Task: estimate the SevenNet-0 (machine-learned potential) result for wurtzite GaN (space group P63mc).
Answer: average volume per atom 11.7 A^3/atom
In experiments on it, the volume is 11.52 Å³/atom (diffraction).

Task: estimate the PBEsol result for rhombohedral ordered AlAs$_{0.75}$Sb$_{0.25}$ (space group R3m) (+2.4% biaxial strain in the (10-10) plane).
Answer: average volume per atom 25.2 A^3/atom